compound & space group & system & observed & functional & result \\
\hline
NaAgS5 & P2/c & - & - & HSE06 hybrid DFT & theoretical lowest direct bandgap 2.43 eV; theoretical energy gap including spin-orbit interaction 2.29 eV \\
ZrFe$_4$As$_2$ & Pnnm, no. 58 & - & - & r2SCAN meta-GGA & compression modulus 142 GPa \\
Ti$_8$C$_3$N$_4$ & C2/m, no. 12 & - & - & r2SCAN+DMFT at 600 K with a fixed double counting, paramagnetic & E$_g$ (DMFT, paramagnetic) 0.0 eV; DFT+DMFT mass enhancement factor 1.13; DMFT local moment μ$_{loc}$ (instantaneous) 1.494 μB; long-time μ$_{loc}$ (DMFT) 0.03 μB \\
LiV$_2$N$_3$ & Cmcm, no. 63 & - & - & r2SCAN+DMFT at 600 K with a fixed double counting, paramagnetic & E$_g$ (DMFT, paramagnetic) 0.0 eV; DFT+DMFT mass enhancement factor 1.28; DMFT-calculated electronic heat capacity coefficient per f.u. 11.1 mJ/(mol K²); maximum root-mean-square z component of the instantaneous local moment in DMFT 1.65 μB; largest PM-state long-lived site magnetic moment along one axis calculated with DMFT 0.20 μB \\
CaTiGeO$_5$ & C2/c, no. 15 & - & - & r2SCAN meta-GGA & magnetization M 0.0 μB/atom \\
(114)-oriented MnSn$_4$ surface & I4/mmm, no. 139 & - & - & r2SCAN+rVV10 & E$_{vac}$ − E$_F$ 4.3 eV \\
BaBe(PO$_4$)F & Cc, no. 9 & - & - & r2SCAN meta-GGA & E$_{form}$ -3.2 eV per atom \\
YTaSi & P4/nmm, no. 129 & - & - & r2SCAN meta-GGA & maximum atomic magnetic moment μ$_{max}$ 0.22 μB; J$_s$ 0.12 T; abs((N_↑ − N_↓)/(N_↑ + N_↓)) at E$_F$ 23 %; energy of the lowest non-ferromagnetic order relative to the ferromagnetic state 10 meV per magnetic atom \\
InP & - & - & formation enthalpy = -88.7 kJ/mol, or -0.46 eV/atom (298 K) & r2SCAN+rVV10 & E$_{form}$ -0.4 eV per atom \\
(10$\bar{2}$)-oriented Bi$_3$SbS$_6$ surface & P2$_1$/m, no. 11 & - & - & r2SCAN+rVV10 & E$_{surf}$ 0.3 J/m^2 \\
LiBeAsO$_4$ & I$\bar{4}$, no. 82 & - & - & HSE06 hybrid DFT & theoretical energy band gap 6.6 eV \\
Sm$_2$Os$_2$Al & Immm, no. 71 & - & - & the Hubbard-I limit (on PBEsol, with multiplets scaled to measurement) & energy of the unoccupied 4f level above the Fermi level 1.39 eV; mean lanthanide oxidation state in the Hubbard-I limit 3 \\
La$_3$Ni$_2$In$_7$ & Cmmm, no. 65 & - & - & r2SCAN meta-GGA & G-modulus 31 GPa; Young's modulus of elasticity 81 GPa \\
(211)-oriented DyV$_2$Ga$_4$ surface & I4/mmm, no. 139 & - & - & r2SCAN meta-GGA & E$_{vac}$ − E$_F$ 4.1 eV \\
(10$\bar{1}$1)-oriented CaPt$_6$Ga$_4$ surface & P$\bar{6}$m2, no. 187 & - & - & r2SCAN meta-GGA & E$_{surf}$ 1.3 J/m^2 \\
TiCoSi & Pnma, no. 62 & no spin & - & r2SCAN meta-GGA & density 5.84 g/cm3; cohesive energy 5.45 eV per atom; DOS(E$_F$) 0.784 per eV per atom \\